First-principles data

YPtSi (yttrium platinum silicide) (P-6m2) was studied in r²SCAN, where its ΔH_f equals -1.25 eV/atom.
Within r²SCAN, Ti5Re2Zn (P4/mmm) is found to have a ΔH_f of -0.31 eV/atom.
Within r²SCAN+D4, LaAsTe (Pnma) is found to have a ⁷⁵As NQR frequency of 117.0 MHz.
paraelectric SbSI (Pnma) was studied in HSE, where its calculated minimum direct band gap equals 2.39 eV. Experimentally, it has a smallest direct gap of 1.88 eV (paraelectric, along c, 298 K, E parallel to c, absorption edge).
Within r²SCAN+rVV10, BaAuGe (P63/mmc) is found to have a calculated density of 8.13 g/cc, a decomposition energy (negative if stable) of 36 meV/atom, an atomization energy per atom of 4.08 eV/atom and a total density of states (TDOS) at E_F of 0.78 per eV per atom.
BaB2O4 (R-3c) was studied in r²SCAN, where its cell volume per atom equals 14.2 Å^3/atom. Experimentally, it has a volume of 14.01 Å³/atom (298 K, diffraction).
Ca3S2Br2 (R-3m) was studied in HSE06 with spin-orbit coupling where it matters, where its electron effective mass m* equals 0.76 m_e.
NaGeBr3 (R-3) was studied in HSE, where its calculated minimum direct band gap equals 4.08 eV.
Within r²SCAN, Pt3Si5P (Imm2) is found to have a magnetic moment of 0.00 μB/atom.
Within r²SCAN, the K-Au-Sn compound K3AuSn4 (Pmmn) is found to have a magnetic moment of 0.00 μB/atom.
the Ho-Cu-Al compound HoCuAl2 (Cmcm) was studied in GGA-PBEsol, where its bulk modulus equals 96 GPa.
InAlSiS4 (I222) was studied in r²SCAN+rVV10, where its ΔH_f equals -0.87 eV/atom.
Within r²SCAN, NaZnP (P4/nmm) is found to have a calculated band gap E_g of 1.21 eV.
dolomite-type CaSn(BO3)2 was studied in r²SCAN, where its highest Γ-point phonon frequency without LO–TO splitting equals 1241 cm-1, its position of the strongest Raman peak between 120 and 400 cm⁻¹ equals 385 cm-1, its differential Raman cross-section per unit volume of the most intense peak between 120 and 400 cm⁻¹ equals 18.0 10⁻⁹ per cm and steradian, its total Raman scattering efficiency in the 120–400 cm⁻¹ range (excluding LO modes) equals 30.2 10⁻⁹ per cm and steradian and its area of the most intense Raman band in the 120–400 cm⁻¹ range as a percentage of the full-spectrum area equals 11 %.
Within r²SCAN+rVV10, for the best-conducting or the mean polarisation, Au2SnSb3 (gold tin antimonide) (R-3) is found to have a ħω_p of the lowest plasmon (most conductive polarisation or polarisation average) of 15.27 eV.
Within HSE, YSnSbO6 (P312) is found to have a calculated minimum direct band gap of 5.24 eV, a calculated density of 6.03 g/cc and a decomposition energy (negative if stable) of 11 meV/atom.
Rb2AsP2 (Fmmm) was studied in r²SCAN, where its cell volume per atom equals 33.4 Å^3/atom.
Rb2S2 (rubidium sulfide) (P-62m) was studied in the Bethe-Salpeter equation (on r²SCAN's bands), where its S_1 exciton binding energy (BSE) equals 1.456 eV, its energy of the first non-dark singlet exciton relative to the lowest singlet equals 0.000 meV and its E(S_1) − E(T_1) equals 639.7 meV.
Cr2B (Fddd) was studied in r²SCAN, where its cell volume per atom equals 9.3 Å^3/atom. When Cr2B (I4/mcm) is measured, the volume is 9.67 Å³/atom (diffraction).
wurtzite BP was studied in HSE, where its magnetic moment equals 0.00 μB/atom.
Within r²SCAN, LiPt2Cu (Pmm2) is found to have a decomposition energy (negative if stable) of 32 meV/atom and a total density of states (TDOS) at E_F of 0.34 per eV per atom.
Within r²SCAN+rVV10, for the best-conducting or the mean polarisation, half-Heusler ZrRuSb is found to have a ħω_p of the lowest plasmon (most conductive polarisation or polarisation average) of 1.04 eV.
Within at 1550 nm, r²SCAN carried to HSE06's gap by Miller's rule, NaSiPS (I212121) (wavelength: 1550) is found to have a highest phase-matchable effective SHG coefficient at 1550 nm of 0.00 pm/V, a phase-matched figure of merit d_eff²/n³ at 1550 nm of 0.00 pm²/V², a powder SHG coefficient at 1550 nm of 17.40 pm/V and a maximum SHG coefficient d for all-parallel polarizations at 1550 nm of 23.77 pm/V.
Ge2TeSe (Cm) was studied in r²SCAN, where its calculated density equals 5.64 g/cc and its atomization energy per atom equals 3.23 eV/atom.